First-principles data

formula	space group	system	method	remark	result	lab value
TaW3	Fm-3m	-	LDA	-	electronic density of states at the Fermi level N(E_F) 0.403 states/eV per atom; Fermi-surface average of v_F 7.651 10⁵ m/s	-
Mn2AlO4	Imma	+1% biaxial strain in the (001) plane	PBE	-	unit cell dimension a 6.132 Å; lattice parameter b 6.132 Å; length of lattice vector c 7.988 Å; theoretical density 4.442 g/cm^3; average nearest-neighbor distance ⟨d_NN⟩ 1.868 Å; shortest Mn–neighbor distance in the first coordination shell 1.989 Å	-
orthorhombic ZnGeN2	-	+4.5% biaxial strain in the (001) plane	LDA	-	harmonic mean of the directional hole effective masses 0.391 mₑ; energy relative to the unstrained structure 53.11 meV/atom; half-trace of the in-plane stress tensor (compression negative) 15.60 GPa	-
Ru5Pt3	P-6m2	+0.8% biaxial strain in the (0001) plane	PBEsol	-	atomic volume 14 Å³ per atom	-
ordered Ga0.5Al0.5N	P-6m2	-	r2SCAN	-	CBM effective mass 0.23 mₑ	-
CuCdS2	P-4m2	-	LDA	-	Θ_D (elastic) 197.8 K	-
WMoN2	P-3m1	-	SevenNet-l3i5 (machine-learned potential)	-	K_0 321 GPa	-
TaSi2CGe2	P3m1	-	PBE	-	heat of formation 0.2 eV per atom	-
Cs5AgTe3	P-62m	-	PBEsol	-	elastic stiffness constant C44 -2.07 GPa	-
VCl2	C2/m	-	LDA	-	K_0 35 GPa	VCl2 (P-3m1): bulk modulus = 22.5 GPa
Hf4C3N	R-3m	-	SCAN	-	electronic density of states near the Fermi level (within about 0.2 eV) 0.142 states/eV per atom	-
Co3Ni2Ge2Si3	Cmmm	-	LDA	-	magnetic moment per atom 0.1 μB/atom	-
WTiO4	Cmmm	+3% uniaxial strain along [010], other dimensions held	PBEsol	-	electronic density of states near the Fermi level (within about 0.2 eV) 0.591 states/eV per atom; energy relative to the unstrained structure 13.04 meV/atom; stress along the uniaxial loading direction (positive for tension) 12.97 GPa	-
orthorhombic NiGe	-	-1% biaxial strain in the (001) plane	PBEsol	-	theoretical bandgap 0.0 eV	-
CoNi3Si8	Cmmm	-	LDA	-	electronic density of states near the Fermi level (within about 0.4 eV) 0.199 states/eV per atom	-
Cd4Hg2S5Te	P3m1	-	PET-MAD-S 1.6+D3(BJ) (machine-learned potential)	-	elastic stiffness constant C44 11.41 GPa; Poisson's ratio ν_H in the Hill approximation 0.389; longitudinal acoustic velocity (polycrystalline average) 3.541 km/s; v_t (polycrystal) 1.507 km/s; Θ_D (elastic) 169.9 K	-
LiCuGa2S4	Fmm2	-	PET-OMat-S (machine-learned potential)	-	energy difference ΔE with respect to the I-4 ordered configuration 10.77 meV/atom	-
Ta3Nb2VN6	Pm	-	rVV10	doubtful: it includes the strain energy of another functional's geometry	heat of formation -1.2 eV per atom	-
TiIrPd2Si4	Pm	-	LDA	doubtful: it includes the strain energy of another functional's geometry	heat of formation -0.5 eV per atom	-
Sr3Pt2O7	C2/m	-	MACE-MPA-0 (machine-learned potential)	-	K_0 122 GPa	-
cubic SrSnO3	-	at 10 GPa	PBEsol	-	atomic volume 13 Å³ per atom	SrSnO3 (Pnma) at ambient pressure: volume = 13.07 Å³/atom (diffraction)
CoNi4Si10	I4/m	at 2.5 GPa	SevenNet-l3i5 (machine-learned potential)	-	atomic volume 13 Å³ per atom	-
MgO	Fm-3m	+1.2% biaxial strain in the (001) plane	PBE	-	static dielectric constant ε_0 11	unstrained MgO (NaCl type, Fm-3m): static permittivity = 10 (at 1 MHz)
Nb2S5	I4/mmm	at 2 GPa	GFN1-xTB (tight binding)	-	atomic volume 31 Å³ per atom	-
LaRh3B2	P6/mmm	-	PBEsol	-	heat of formation -0.7 eV per atom	-
Zn4ZrBi2As2	P4/mmm	-	MACE-MPA-0 (machine-learned potential)	without LO-TO splitting	highest-frequency Γ mode without LO–TO splitting 162 cm-1	-
Pt3NiGe2Si2	Pm	+1% biaxial strain in the (100) plane	PBE	-	electronic density of states near the Fermi level (within about 0.2 eV) 0.312 states/eV per atom; energy relative to the unstrained structure 1.958 meV/atom; half-trace of the in-plane stress tensor (compression negative) 1.775 GPa	-
PtAgCu2	R-3m	-	EAM (force field)	without LO-TO splitting	highest-frequency Γ mode without LO–TO splitting 238 cm-1	-
La2ScV	Pmm2	on the lattice of La2ScNb	LDA	doubtful	Fermi-surface average of v_F 1.756 10⁵ m/s	-
NbSe2	-	sheet	GFN1-xTB (tight binding)	without LO-TO splitting	highest-frequency Γ mode without LO–TO splitting 283 cm-1	-
ordered Mg0.5Zn0.5O	P4/mmm	-0.75% biaxial strain in the (001) plane	WC	-	atomic volume 10 Å³ per atom	-
HfNiGe2	Pmn21	-1.2% uniaxial strain along [001]	PBEsol	-	atomic volume 16 Å³ per atom	-